## TlV₃O₈ in P2₁/m, No. 11
PBE+U results
lattice parameter a: 5.170 Å
lattice constant b: 8.780 Å
unit-cell parameter c: 8.224 Å
β (conventional cell): 101.8 degrees
observed: a = 4.97 Å (single crystal, 110 K, single-crystal X-ray diffraction, on the paper's own axes)

## Zr₂TiPtSi₄ in Pm, No. 6, -1% biaxial strain in the (100) plane
r2SCAN results
lattice parameter a: 5.294 Å
lattice constant b: 3.769 Å
unit-cell parameter c: 6.433 Å
ρ: 6.997 g cm⁻³
mean nearest-neighbor separation: 2.530 Å
smallest first-neighbour distance of silicon: 2.428 Å

## Mo6C5 in C2/m
PBE results
lattice parameter a: 5.356 Å
lattice constant b: 9.329 Å
unit-cell parameter c: 5.312 Å
ρ: 8.448 g cm⁻³
mean nearest-neighbor separation: 2.078 Å
β (conventional cell): 109.7 degrees

## Cd₃Sn₂MgO₆ in P4mm, No. 99, at 6 GPa
rVV10 results
lattice parameter a: 4.053 Å
unit-cell parameter c: 10.66 Å
ρ: 6.593 g cm⁻³
mean nearest-neighbor separation: 2.199 Å
smallest first-neighbour distance of cadmium: 2.185 Å
relative volume change: -13.40 %

## Li₂Cr₃TeO₈ in P6₃mc, No. 186
PBE+U results
lattice parameter a: 6.003 Å
unit-cell parameter c: 9.748 Å

## B6N5As in Cm, at 12 GPa
r2SCAN results
lattice parameter a: 9.974 Å
lattice constant b: 2.655 Å
unit-cell parameter c: 6.439 Å
ρ: 4.257 g cm⁻³
mean nearest-neighbor separation: 1.590 Å
smallest first-neighbour distance of arsenic: 1.841 Å

## Si₄C₃Ge in Amm2, No. 38, +1.6% uniaxial strain along [010]
r2SCAN results
lattice parameter a: 3.199 Å
lattice constant b: 6.768 Å
unit-cell parameter c: 9.395 Å
ρ: 3.609 g cm⁻³
mean nearest-neighbor separation: 1.962 Å
smallest first-neighbour distance of germanium: 2.228 Å

## Sr2TiSnO6 in P4mm, +0.75% biaxial strain in the (001) plane
LDA results
lattice parameter a: 5.596 Å
unit-cell parameter c: 3.949 Å
ρ: 5.878 g cm⁻³
mean nearest-neighbor separation: 2.084 Å
smallest first-neighbour distance of tin: 1.969 Å
largest Sn–ligand distance in the first coordination shell: 2.025 Å

## MgCdGa₄O₈ in F4̄3m, No. 216
PBE results
lattice parameter a: 8.616 Å
ρ: 5.646 g cm⁻³
mean nearest-neighbor separation: 2.032 Å
smallest first-neighbour distance of magnesium: 2.038 Å
largest Mg–ligand distance in the first coordination shell: 2.038 Å

## Zr2CrFe3 in Amm2
PBE results
lattice parameter a: 8.193 Å
lattice constant b: 4.918 Å
unit-cell parameter c: 8.633 Å

## SiC₂ in P3̄m1, No. 164, +0.5% biaxial strain in the (0001) plane
PBEsol results
lattice parameter a: 2.929 Å
unit-cell parameter c: 7.413 Å
ρ: 3.142 g cm⁻³
mean nearest-neighbor separation: 1.633 Å
smallest first-neighbour distance of silicon: 1.836 Å
largest Si–ligand distance in the first coordination shell: 1.836 Å

## Pd₆AlBi in P4/mmm, No. 123, -1.5% uniaxial strain along [001]
PBEsol results
lattice parameter a: 3.990 Å
unit-cell parameter c: 7.767 Å
ρ: 11.74 g cm⁻³
mean nearest-neighbor separation: 2.727 Å
smallest first-neighbour distance of bismuth: 2.821 Å
largest Bi–ligand distance in the first coordination shell: 2.875 Å

## GaAlN2 in R-3m, at 12 GPa
PBEsol results
lattice parameter a: 2.883 Å
unit-cell parameter c: 14.12 Å
ρ: 6.113 g cm⁻³
mean nearest-neighbor separation: 2.025 Å
mean distance d_avg of the 6 nearest atoms from the Ga site: 2.067 Å

## Ta₂Nb₅VN₈ in P3m1, No. 156, at 3 GPa
r2SCAN results
lattice parameter a: 3.131 Å
unit-cell parameter c: 23.74 Å
ρ: 8.152 g cm⁻³
mean nearest-neighbor separation: 1.948 Å
smallest first-neighbour distance of vanadium: 1.846 Å
largest V–ligand distance in the first coordination shell: 1.911 Å

## HfSnGeSi₃N₈ in Pm, No. 6, at 3 GPa
PBE results
lattice parameter a: 7.923 Å
lattice constant b: 3.098 Å
unit-cell parameter c: 7.983 Å
ρ: 5.333 g cm⁻³
mean nearest-neighbor separation: 1.801 Å
smallest first-neighbour distance of nitrogen: 1.691 Å

## rutile SnO₂ in P4₂/mnm, No. 136, +1.5% biaxial strain in the (001) plane
PBE results
lattice parameter a: 4.893 Å
unit-cell parameter c: 3.207 Å
ρ: 6.520 g cm⁻³
mean nearest-neighbor separation: 2.087 Å
smallest first-neighbour distance of oxygen: 2.087 Å
largest O–ligand distance in the first coordination shell: 2.124 Å
observed: unstrained SnO2 (cassiterite, P42/mnm): density 6.95 g/cm³ (single crystal); unstrained SnO2 (rutile, P42/mnm): a = 4.736, c = 3.185 Å

## monoclinic HfO₂, +0.75% biaxial strain in the (001) plane
PBE results
lattice parameter a: 5.179 Å
lattice constant b: 5.229 Å
unit-cell parameter c: 5.295 Å
ρ: 9.901 g cm⁻³
mean nearest-neighbor separation: 2.091 Å
smallest first-neighbour distance of hafnium: 2.058 Å
observed: HfO2 (P21/c): a = 5.117, b = 5.175, c = 5.291 Å (on the paper's own axes); unstrained HfO2 (monoclinic, baddeleyite type, P21/c): density 10.108 g/cm³ (298 K, X-ray density)

## Co₃Ge₂ in P6̄m2, No. 187
PBEsol results
lattice parameter a: 3.883 Å
unit-cell parameter c: 4.803 Å
ρ: 8.527 g cm⁻³
mean nearest-neighbor separation: 2.308 Å
smallest first-neighbour distance of cobalt: 2.242 Å
largest Co–ligand distance in the first coordination shell: 2.561 Å

## CdCl2 in R-3m, +2% biaxial strain in the (0001) plane
PBE+D3(BJ) results
lattice parameter a: 3.935 Å
unit-cell parameter c: 17.11 Å
ρ: 3.981 g cm⁻³
mean nearest-neighbor separation: 2.670 Å
smallest first-neighbour distance of chlorine: 2.670 Å
largest Cl–ligand distance in the first coordination shell: 2.670 Å
observed: unstrained CdCl2 (C19, R-3m): density 4.047 g/cm³; unstrained CdCl2 (CdCl2 type, R-3m): a = 3.854 Å

## ZrRuP in Pnma, No. 62, -1% uniaxial strain along [001]
r2SCAN results
lattice parameter a: 6.465 Å
lattice constant b: 3.895 Å
unit-cell parameter c: 7.243 Å
ρ: 8.131 g cm⁻³
mean nearest-neighbor separation: 2.512 Å
smallest first-neighbour distance of phosphorus: 2.396 Å
observed: ZrRuP (Pnma): a = 6.401, b = 3.868, c = 7.32 Å (on the paper's own axes)

## LaAl₂B in P6₂22, No. 180
PBE results
lattice parameter a: 5.611 Å
unit-cell parameter c: 8.260 Å
ρ: 4.505 g cm⁻³
mean nearest-neighbor separation: 2.434 Å
smallest first-neighbour distance of boron: 2.203 Å
largest B–ligand distance in the first coordination shell: 2.203 Å

## Sc₂InGaAl₂N₆ in C2, No. 5, at 8 GPa
PBEsol results
lattice parameter a: 5.285 Å
lattice constant b: 9.061 Å
unit-cell parameter c: 5.281 Å
ρ: 5.763 g cm⁻³
mean nearest-neighbor separation: 2.069 Å
smallest first-neighbour distance of gallium: 2.066 Å

## orthorhombic SiS₂
PBE+D3(BJ) results
lattice parameter a: 5.392 Å
lattice constant b: 9.544 Å
unit-cell parameter c: 5.520 Å
ρ: 2.156 g cm⁻³
mean nearest-neighbor separation: 2.140 Å
shortest interatomic distance involving Si: 2.140 Å
observed: a = 5.564 Å (structure determination, on the paper's own axes), density 2 g/cm³

## Pb₂ZrTiO₆ in Pmm2, No. 25, +0.75% biaxial strain in the (010) plane
PBEsol results
lattice parameter a: 4.037 Å
lattice constant b: 7.891 Å
unit-cell parameter c: 4.306 Å
ρ: 7.861 g cm⁻³
mean nearest-neighbor separation: 2.032 Å
smallest first-neighbour distance of lead: 2.464 Å